Simulation summary

* palladium diselenide in No. 205, at a pressure of 4 GPa: SG4 (remark: without LO-TO splitting) highest optical phonon frequency at Γ 212 cm^-1; vs observed: PdSe2 (orthorhombic puckered pentagonal layered, Pbca) at ambient pressure: highest zone-centre phonon 271.5 cm⁻¹ (300 K, Raman)
* hexagonal close-packed ruthenium, [1-100] axis strained by +2%, remaining dimensions unchanged: EAM (force field) (remark: without LO-TO splitting) highest optical phonon frequency at Γ 327 cm^-1
* AlAgTi in No. 71: PET-OMAD-S (machine-learned potential) (remark: without LO-TO splitting) highest optical phonon frequency at Γ 346 cm^-1
* SnCdS2 in No. 12, -1.2% isotropic strain within the (001) plane: r²SCAN (remark: without LO-TO splitting) highest optical phonon frequency at Γ 250 cm^-1
* Rh2ZnMgN2 in No. 123: r²SCAN (remark: without LO-TO splitting) highest optical phonon frequency at Γ 719 cm^-1
* Zn3AuMg2 in No. 166: MACE-MPA-0 (machine-learned potential) (remark: without LO-TO splitting) highest optical phonon frequency at Γ 262 cm^-1
* Ti3PbB in Pm-3m: HSE (remark: without LO-TO splitting) highest optical phonon frequency at Γ 673 cm^-1
* ordered MoS1.75Te0.25 in No. 160: PET-OMat-S (machine-learned potential) (remark: without LO-TO splitting) highest optical phonon frequency at Γ 427 cm^-1
* Hf4SnPbAs6 in I-42m, +1.6% biaxial strain in the (100) plane: SevenNet-l3i5 (machine-learned potential) (remark: without LO-TO splitting) highest optical phonon frequency at Γ 226 cm^-1
* 1T-TaS2 in P-3m1: r²SCAN+D3(BJ) (remark: without LO-TO splitting) highest optical phonon frequency at Γ 382 cm^-1; vs observed: TaS2 (2H, P63/mmc): highest zone-centre phonon 400 cm⁻¹ (Raman spectroscopy)
* ordered Sr0.25Ca0.75Ge in No. 8, uniaxial strain ∥ [100]: -1%: GGA-PBEsol (remark: without LO-TO splitting) highest optical phonon frequency at Γ 215 cm^-1
* CdI2-type silicon disulfide, +3% (0001) biaxial strain, out-of-plane dimension fixed: rVV10 (remark: without LO-TO splitting) highest optical phonon frequency at Γ 510 cm^-1; vs observed: unstrained SiS2 (bulk chain structure of edge-sharing tetrahedra, Ibam): highest zone-centre phonon 630 cm⁻¹ (Raman)
* BiRb2CsF6 in No. 146: r²SCAN (remark: without LO-TO splitting) highest optical phonon frequency at Γ 434 cm^-1
* P2Te5 in No. 43: GGA-PBEsol (remark: without LO-TO splitting) highest optical phonon frequency at Γ 306 cm^-1
* barium oxide in No. 136: r²SCAN (remark: without LO-TO splitting) highest optical phonon frequency at Γ 383 cm^-1; vs observed: BaO (Fm-3m): highest zone-centre phonon 146 cm⁻¹ (infrared TO mode)
* Al7P2As3Sb2 in No. 160, -3% isotropic strain within the (10-10) plane: GGA-PBEsol (remark: without LO-TO splitting) highest optical phonon frequency at Γ 451 cm^-1
* SnGe2O6 in No. 162: r²SCAN (remark: without LO-TO splitting) highest optical phonon frequency at Γ 753 cm^-1
* ZnNiCaSi2 in No. 119: HSE12s (remark: without LO-TO splitting) highest optical phonon frequency at Γ 416 cm^-1
* HgPSeS2 in No. 12: PET-OMAD-S+D3(BJ) (machine-learned potential) (remark: without LO-TO splitting) highest optical phonon frequency at Γ 561 cm^-1
* Cu2NaTlSe2 in No. 164: PET-OMat-S (machine-learned potential) (remark: without LO-TO splitting) highest optical phonon frequency at Γ 195 cm^-1
* GaIn2 in No. 12, at the lattice parameters of In2Sn: r²SCAN (remark: without LO-TO splitting) highest optical phonon frequency at Γ 92 cm^-1
* La2AgNiSb2 in P-6m2: GGA-PBEsol (remark: without LO-TO splitting) highest optical phonon frequency at Γ 216 cm^-1
* ScLuIn6O2 in No. 225, at the lattice parameters of Y6LuScO2: MACE-MPA-0 (machine-learned potential) (remark: without LO-TO splitting) highest optical phonon frequency at Γ 218 cm^-1
* vanadium monoselenide in No. 187: HSE (remark: without LO-TO splitting) highest optical phonon frequency at Γ 324 cm^-1